Simulation summary

At the r²SCAN level, MgIr3 [Imm2] shows a shear modulus of 137 GPa and a Young's modulus of 351 GPa. At the r²SCAN level, LaB<sub>3</sub>O<sub>6</sub> (lanthanum metaborate) [C2/c] shows a depth of the self-trapped hole's level of 1.94 eV, a hole self-trapping energy of 0.64 eV and a depth of the level of a hole self-trapped on O of 1.94 eV. At the r2SCAN+rVV10 level, TbSeBr [Pmmn] shows a bulk modulus of 27 GPa. At the r²SCAN level, an interstitial sulfur atom (S<sub>i</sub>) in ordered Sc<sub>1.5</sub>In<sub>0.5</sub>N [P6<sub>3</sub>/mmc] (remark: with one N atom pushed out of its site) shows a volume that one added S atom takes up of 24.0 Å³. According to DD-RSH-CAM with spin-orbit coupling, orthorhombic antimony(III) selenide has a theoretical band gap of 1.3 eV. Measurements on it find a band gap of 1.2 eV (orthorhombic, 0 K, approximate). According to r²SCAN, ZrRu<sub>4</sub>Ga<sub>3</sub> [R-3m] has a shear modulus of 92 GPa and a Young's modulus of 241 GPa. According to r2SCAN+U+rVV10, MnCr2O4 [Fd-3m] has a shear modulus of 70 GPa and a Young's modulus of 186 GPa. According to r²SCAN, Sc3Cu2Ga [P-3m1] has a density of 5.22 g/cm³, an energy above competing phases of 6 meV/atom, a cohesive energy of 4.20 eV/atom and a states at Fermi level of 0.68 per eV per atom. According to r²SCAN, Cr3Si-type Mo<sub>3</sub>Al (221) has a work function of 4.1 eV. At the HSE level, MgB4 [Pnma] shows a theoretical band gap of 0.7 eV. According to r²SCAN, Mg<sub>2</sub>In<sub>2</sub>Te<sub>5</sub> [C2] has a volume of 36 Å³ per atom. At the RPA, on RPBE's structures level, Ti<sub>6</sub>GaC<sub>4</sub> (001) [Cmcm] shows an adsorption energy of CO in the RPA of -1.71 eV. At the r²SCAN level, Zr<sub>4</sub>Au<sub>3</sub> [I4/mmm] shows a shear modulus of 53 GPa and a Young's modulus of 141 GPa. According to r2SCANh, Sr<sub>23</sub>Sn<sub>4</sub>VO<sub>32</sub> [Cmmm] has a density of 4.98 g/cm³ and an energy above competing phases of 75 meV/atom. According to r2SCAN0, Ba<sub>15</sub>Hf<sub>16</sub>SnO<sub>48</sub> [I4mm] has a density of 8.36 g/cm³ and an energy above competing phases of 17 meV/atom. According to r²SCAN, Sr<sub>7</sub>Cu<sub>44</sub>As<sub>23</sub> [Fm-3m] has a density of 7.37 g/cm³, an energy above competing phases of 7 meV/atom, a cohesive energy of 3.66 eV/atom and a states at Fermi level of 0.34 per eV per atom. At the the study of doping limits (r2SCAN, against HSE06's band edges) level, LaCuCdP<sub>2</sub> [P3m1] shows a n-type doping limit below the conduction-band bottom of -0.098 eV and a p-type doping limit above the valence-band top of 0.39 eV. At the r2SCAN+U+rVV10 level, triclinic bismuth nickel oxide shows a theoretical least direct gap of 1.03 eV. According to HSE, K2NiF4-type K<sub>2</sub>MgF<sub>4</sub> has a theoretical band gap of 8.8 eV. According to r2SCAN+rVV10, against HSE06's band edges, an interstitial phosphorus atom (P<sub>i</sub>) in ordered MgTe<sub>0.5</sub>Se<sub>0.5</sub> [R3m] has a defect's donor level, below the conduction-band bottom of 1.77 eV, a defect's acceptor level, above the valence-band top of 1.37 eV and a defect's deepest level, from the nearer band edge of 1.26 eV. According to HSE, Ag8GaAl7O16 [P-3m1] has a theoretical band gap of 2.8 eV. According to optB86b-vdW, 1T''-niobium(IV) telluride has a volume of 26 Å³ per atom. Experimentally, it has a volume of 26.20 Å³/atom (diffraction). At the r²SCAN level, Sc<sub>2</sub>Ni<sub>15</sub>Cu<sub>2</sub> [R-3m] shows a bulk modulus of 184 GPa. At the r2SCAN+rVV10 level, Zr5Al3 [P63/mcm] shows a net moment of 0.0 μB per atom.